Computed values

With r²SCAN + spin-orbit coupling, we obtain for Na₂CaHf₃O₈ (R3m, rhombohedral) a r2SCAN-calculated gap including spin-orbit effects of 4.67 eV.
With r²SCAN + spin-orbit coupling, we obtain for Rb₃Bi(AsO₄)₂ (P-3m1, trigonal) a r2SCAN-calculated gap including spin-orbit effects of 2.69 eV.
With r²SCAN + spin-orbit coupling, we obtain for K-form P₄N₄Cl₈ a r2SCAN-calculated gap including spin-orbit effects of 4.42 eV.
With r²SCAN + spin-orbit coupling, we obtain for Sr₂MgWO₆ (C2/m, monoclinic) a r2SCAN-calculated gap including spin-orbit effects of 3.43 eV. When Sr2MgWO6 (I4/m) is measured, the optical gap is 3.6 eV (onset of absorption, approximate).
Calculations on VCoSi (F-43m) with r²SCAN + spin-orbit coupling yield a r2SCAN-calculated gap including spin-orbit effects of 0.80 eV.
With r²SCAN + spin-orbit coupling, we obtain for K₂NaScBr₆ (P2₁/c, monoclinic) a r2SCAN-calculated gap including spin-orbit effects of 3.63 eV.
With r²SCAN + spin-orbit coupling, we obtain for RuMo₂Se₄ (P-1, triclinic) a r2SCAN-calculated gap including spin-orbit effects of 0.63 eV. When RuMo2Se4 (Chevrel phase, R-3) is measured, the band gap is 1.3 eV.
Calculations on PbSc₂Se₄ (Pnma, orthorhombic) with r²SCAN + spin-orbit coupling yield a r2SCAN-calculated gap including spin-orbit effects of 1.33 eV.
With r²SCAN + spin-orbit coupling, we obtain for HgIn₂SnI₄ (C2/m, monoclinic) a r2SCAN-calculated gap including spin-orbit effects of 0.97 eV.
With r²SCAN + spin-orbit coupling, we obtain for C₁₃H₁₄N₄O₄ (P-1, triclinic) a r2SCAN-calculated gap including spin-orbit effects of 1.66 eV.
Calculations on CdGa₂O₄ spinel with r²SCAN + spin-orbit coupling yield a r2SCAN-calculated gap including spin-orbit effects of 2.35 eV. As measured, CdGa2O4 (Fd-3m) has a band gap of 3.5 eV (powder, diffuse reflectance).
Calculations on LiClO₄·H₂O (C2/c, monoclinic) with r²SCAN + spin-orbit coupling yield a r2SCAN-calculated gap including spin-orbit effects of 6.70 eV.
Calculations on Ba₂OSe (Pnma, orthorhombic) with r²SCAN + spin-orbit coupling yield a r2SCAN-calculated gap including spin-orbit effects of 2.38 eV.
With r²SCAN + spin-orbit coupling, we obtain for Ta2FePtSn2 (I-42d) a r2SCAN-calculated gap including spin-orbit effects of 0.94 eV.
With r²SCAN + spin-orbit coupling, we obtain for C2H6OS (P21/c) a r2SCAN-calculated gap including spin-orbit effects of 4.60 eV.
With r²SCAN + spin-orbit coupling, we obtain for C₁₈H₁₆O₅ (P-1, triclinic) a r2SCAN-calculated gap including spin-orbit effects of 3.06 eV.